Within PBEsol, beta-SbO2 (space group No. 15) is found to have a lattice constant a of 12.07 Å, a lattice constant b of 4.870 Å and a lattice constant c of 5.407 Å. Experimentally, it has a = 12.057, b = 4.835, c = 5.384 Å (single crystal, single-crystal X-ray diffraction, on the paper's own axes).
Within LDA, a neutral Si-on-Ge antisite defect (site 2 of 2) in Ge2SiN4 (space group No. 9) (28-atom host supercell, chemical potentials taken from the elemental phases) (remark: doubtful: it includes the strain energy of another functional's geometry) is found to have a formation energy of -2.45 eV.
Within PBE+D3(BJ), BiSbTe3 (space group No. 12) (remark: doubtful: the gap is so narrow that the bands may be crossed or inverted) is found to have a theoretical band gap of 0.06 eV.
Within PET-MAD-S 1.6+D3(BJ) (machine-learned potential), the (11-20) surface of Al2CS (space group R3m) (6.9 Å film) is found to have a surface energy of 1.48 J/m2.
Within PBEsol, Li4AlTaO6 (space group No. 38) is found to have a static dielectric constant of 11.4.
Within PBE, the (11-20) surface of Ge6SiC (space group No. 156) (t_film = 9.6 Å) (remark: doubtful: the gap is so narrow that the bands may be crossed or inverted) is found to have a theoretical smallest direct gap of 0.037 eV.
The (100) surface of InBiGaAlSb4 (space group No. 82) (t_film = 12.8 Å) was studied in PBEsol, where its ionization potential equals 4.88 eV.
A neutral vacant B site (next to 3 N) in B6PN5 (space group No. 157) (36 atoms/cell) was studied in HSE06, where its theoretical widest gap near the Fermi level equals 2.059 eV, its theoretical gap between filled and empty levels equals 0.941 eV, its net spin moment of the cell equals 1 μB and its largest spin moment on one atom equals 0.207 μB.
The (110) surface of rock-salt TiN (space group Fm-3m) (5.9 Å film) was studied in vdW-DF, where its theoretical band gap equals 0.00 eV. As measured, bulk TiN (rock-salt (B1), Fm-3m) has a band gap of 0 eV (a metal, no gap).
Within LDA, ordered CdS0.5Se0.5 (space group No. 123) is found to have a lattice constant a of 3.867 Å, a lattice constant c of 5.477 Å, a density of 6.808 g/cm³, a mean distance to the nearest neighbour of 2.735 Å and a shortest distance between two atoms of 2.735 Å.
Within PBE0, ScIn2GaO6 (space group No. 146) (remark: doubtful: it includes the strain energy of another functional's geometry) is found to have an energy of mixing from ScIn3O6 and ScGa3O6 in the R3 structure of 18.04 meV/atom.
Within PET-OMat-S (machine-learned potential), a Hf atom occupying a Cr lattice site in fluorite-type CrH2 (1/8 substitution) (remark: not the ground state) is found to have a substitution energy of -1.49 eV.
Within r2SCAN, the (100) surface of Ta2Nb3WC6 (space group C2/m) (14.1 Å film) is found to have a density of states within about 0.2 eV of the Fermi level of 0.349 states/eV per atom.
ordered YSc0.5In1.5AlN4 (space group No. 6) was studied in PET-MAD-S 1.6 (machine-learned potential), where its transverse speed of sound in a polycrystal equals 3.933 km/s and its elastic Debye temperature equals 572.8 K.
Within MACE-MPA-0 (machine-learned potential), Ta4Nb2C2N (space group No. 1) is found to have a formation energy of -0.66 eV/atom.
Within PBE, the (110) surface of ordered Sc0.8Ga0.2N (space group No. 12) (t_film = 8.9 Å) is found to have an ionization potential of 3.47 eV.